First-principles data

rhombohedral Pb₂STe in #166 by PBEsol -> formation energy -0.44 eV per atom
PdPt4Ni3 in P4mm by PET-OMat-S (machine-learned potential) -> shear modulus (Hill average) 72.97 GPa, Young's modulus (Hill average) 196.5 GPa, elastic constant C11 288.1 GPa, elastic constant C12 181.8 GPa, elastic constant C13 179.9 GPa, elastic constant C33 259.8 GPa
trigonal AlAsInP in #156, with the lattice vectors of InGaPAs by HSEsol -> computed band gap 1.28 eV
ZnGeN2 in R3m by revPBE+D3(BJ) (remark: without LO-TO splitting) -> highest zone-center phonon 754 cm⁻¹; vs experimental value: ZnGeN2 (Pna21): highest zone-centre phonon = 785.9 cm⁻¹ (single crystal, polarized micro-Raman)
Bi2Te2Se, sheet, -0.8% biaxial strain in its plane by LDA -> electron affinity 4.61 eV
1T-Se₂Sn by r²SCAN+rVV10 (remark: without LO-TO splitting) -> highest zone-center phonon 250 cm⁻¹
Co4GeSi3 in R3, at 4.5 GPa by PBE0 (remark: doubtful: the step to a band edge, which was taken from another method's bands, may not hold here) -> computed band gap 0.72 eV
perovskite GeMgO₃ in #62, +0.5% (001) biaxial strain by HSE06@PBE -> computed smallest direct gap 4.606 eV; vs experimental value: unstrained GeMgO3 (Pbca): optical gap = 5.68 eV (polycrystal, 295 K, diffuse reflectance)
Al3BP4 in P-43m by LDA -> bulk modulus 104 GPa
trigonal Al₃O₆Sc in #164 by PBEsol -> lattice constant a 3.116 Å, lattice constant c 11.58 Å, density 3.785 g/cm³, mean distance to the nearest neighbour 1.893 Å, shortest distance from Al to its first shell of neighbours 1.799 Å, longest distance from Al to its first shell of neighbours 2.017 Å
orthorhombic Hf₃O₈Si in #71 by r2SCAN -> electron effective mass 0.88 electron masses
ordered ReO3-type F₆FeZr by PBEsol -> volume 16.6 Å³ per atom
hexagonal CrMoS₄ in #187, +2.4% (0001) biaxial strain by r²SCAN+rVV10 -> energy relative to the unstrained cell 16.41 meV/atom, mean in-plane stress, positive in tension 6.092 GPa
trigonal HfMoN₂ in #164 by SevenNet-l3i5 (machine-learned potential) (remark: without LO-TO splitting) -> highest zone-center phonon 553 cm⁻¹
monoclinic GaIn₄PSb₄ in #8 by PBE -> formation energy -0.13 eV per atom
cubic Al₄MgO₈Zn in #216, +2% (111) biaxial strain by PBE -> hole mass (harmonic mean over directions) 1.010 m_e, energy relative to the unstrained cell 9.423 meV/atom, mean in-plane stress, positive in tension 7.761 GPa
AsCl3 in R-3, at 1 GPa by r²SCAN+D3(BJ) -> computed band gap 3.88 eV
tetragonal CaHf₂O₆Sr in #123 by PBEsol -> density 7.104 g/cm³, mean distance to the nearest neighbour 2.208 Å, lattice constant a 5.769 Å, lattice constant c 4.079 Å, mean distance from the Hf site to its 6 nearest neighbours 2.040 Å
orthorhombic Ba₂O₉SrTi₃ in #65, +1% (001) biaxial strain by mBJ -> computed smallest direct gap 2.843 eV
AlB5N3P3 in C2 by PBE+D3(BJ) -> lattice constant a 8.376 Å, lattice constant b 4.820 Å, lattice constant c 8.726 Å, density 2.063 g/cm³, mean distance to the nearest neighbour 1.605 Å, β of the conventional cell 99.27 °
monoclinic CPbSi₃ in #12, pressure: 2 GPa by LDA -> density of states within about 0.2 eV of the Fermi level 0.219 states/eV per atom
tetragonal GaSSeTl in #123 by PET-OMat-S (machine-learned potential) -> lowest optical phonon at the zone centre (negative if imaginary) -124.5 cm⁻¹
trigonal AuBiCuSn in #156 by SevenNet-l3i5 (machine-learned potential) -> elastic constant C44 20.63 GPa, Poisson's ratio (Hill average) 0.401, longitudinal speed of sound in a polycrystal 3.013 km/s, transverse speed of sound in a polycrystal 1.224 km/s, elastic Debye temperature 145.4 K
MoWTe4 in C2/m, -1% uniaxial strain along [010] by rVV10 -> longest distance from Mo to its first shell of neighbours 2.771 Å
monoclinic AlInN₄Y₂ in #10 by PET-OMAD-S (machine-learned potential) -> bulk modulus 180 GPa
orthorhombic MnO₃RbSr in #64 by PBE+U -> formation energy -2.22 eV per atom
tetragonal In₂Ti in #139 by PBEsol (remark: doubtful) -> density of states within about 0.2 eV of the Fermi level 0.511 states/eV per atom
MoTeO6 in Pmn21, -1% biaxial strain in the (010) plane by rev-vdW-DF2 -> lattice constant a 3.742 Å, lattice constant b 13.72 Å, lattice constant c 3.771 Å, density 5.482 g/cm³, mean distance to the nearest neighbour 1.840 Å, shortest distance from Te to its first shell of neighbours 1.833 Å
B2 TiRh in Pm-3m by PET-OMat-S (machine-learned potential) -> volume 15.0 Å³ per atom; vs experimental value: TiRh (P4/mmm): volume = 14.60 Å³/atom (diffraction)
orthorhombic AsGa₃Sb₂ in #44, with the lattice vectors of In₃AsSb₂ by PBEsol -> lowest optical phonon at the zone centre (negative if imaginary) 60.84 cm⁻¹
orthorhombic GeO₈SiZr₂ in #47 by PBE -> hole mass (harmonic mean over directions) 2.248 m_e
cubic HgTe in #216, with the lattice vectors of CdTe by PET-OMat-S (machine-learned potential) (remark: without LO-TO splitting) -> highest zone-center phonon 104 cm⁻¹; vs experimental value: HgTe (zinc blende, F-43m): highest zone-centre phonon = 116 cm⁻¹ (film, 1.5 K, resonant Raman scattering)